Calculated properties

Calculations on Cu3N (Pm-3m, no. 221) with r²SCAN yield a volume of 13.6 A^3/atom. When it is measured, the volume is 13.87 Å³/atom (diffraction).